DFT results

Formula & Symmetry & Case & Theory & Remark & Result & lab value \\
\hline
orthorhombic beryllium silicon nitride & - & -1% biaxial strain in the (010) plane & DD-r²SCANH & - & calculated E$_g$ 7.4 eV & - \\
Ni$_2$Ag$_3$Cu$_2$ & C2/m & - & MACE-MPA-0 (machine-learned potential) & - & lowest zone-centre optic mode frequency (negative when imaginary) 95.95 cm-1 & - \\
Y$_6$WO$_{12}$ & R$\bar{3}$ & -1% uniaxial strain along [0001] & r²SCAN & - & cell volume per atom 13 Å3/atom & unstrained Y6WO12 (R-3): volume = 13.48 Å³/atom (diffraction) \\
Ba$_5$Mg & P4/mmm & - & HISS & without LO-TO splitting & highest phonon wavenumber at q = 0 (without LO–TO splitting) 154 cm-1 & - \\
CrV$_2$WN$_4$ & P3m1 & P3m1 order with 14% unlike pairs & GGA-PBEsol & - & D(E) averaged from about 0.4 eV below to about 0.4 eV above E$_F$ 0.502 states/eV per atom; energy measured from that of the P$\bar{6}$m2 ordering with an unlike-pair fraction of 18% 6.188 meV atom⁻¹ & - \\
Ga4N2PAs & Cm & - & r²SCAN & - & a-axis lattice constant 13.35 Å; lattice parameter b 3.544 Å; lattice constant c 6.168 Å; crystallographic density D$_x$ 5.297 g/cm³; average nearest-neighbor distance 2.081 Å; lattice angle β of the conventional cell 117.5 degrees & - \\
Li$_2$BaGeS$_3$Se & Cm & - & WC & - & calculated E$_g$ 2.0 eV & - \\
W2Ru & P-3m1 & - & GGA-PBEsol & - & cell volume per atom 15 Å3/atom & - \\